[HSE06] NaTl2TaTe4 (space group #121): calculated band gap = 1.6 eV
[r2SCAN] CaPd2Sn (space group Fm-3m): calculated band gap = 0.0 eV
[HSE06 with spin-orbit coupling] ZnAs2 (space group #98): calculated band gap = 1.1 eV [measured: ZnAs2 (P21/c): band gap = 0.9 eV (298 K)]
[HSE06] ordered Zr0.5Ti0.5O2 (space group #141): calculated band gap = 5.1 eV [measured: Zr0.5Ti0.5O2 (alloy, Pbcn): band gap = 3.65 eV (diffuse reflectance at room temperature)]
[r2SCANh] Ba2SrBiP (space group P-6m2): calculated band gap = 1.3 eV
[HSE06] CsTaO(OH)4 (space group Imm2): calculated band gap = 5.6 eV
[HSE06] CeTiO4 (space group #125): calculated band gap = 3.2 eV
[HSE06] half-Heusler LiMgBi (space group F-43m): calculated band gap = 1.1 eV [measured: band gap = 0.4 eV (antifluorite type)]